First-principles data

Task: estimate the DFT (PBEsol) result for geikielite (MgTiO3) [R-3].
Answer: stiffness matrix element C33 270.7 GPa, stiffness matrix element C44 82.38 GPa, Poisson's ratio (Hill) 0.281, vL (polycrystal) 8.688 km/s, shear sound speed (polycrystalline) 4.795 km/s and ΘD (elastic) 733.5 K
In the lab, it shows a longitudinal speed of sound of 8.38 km/s (ilmenite structure, polycrystal), a transverse speed of sound of 4.49 km/s (ilmenite structure, polycrystal) and a Debye temperature of 687 K (from elastic constants, from the density and sound velocities measured by Liebermann).

Task: estimate the r2SCAN meta-GGA result for Hf2TiC3 [P-3m1].
Answer: stiffness matrix element C33 490.6 GPa, stiffness matrix element C44 191.6 GPa, Poisson's ratio (Hill) 0.196, vL (polycrystal) 6.920 km/s, shear sound speed (polycrystalline) 4.256 km/s and ΘD (elastic) 615.4 K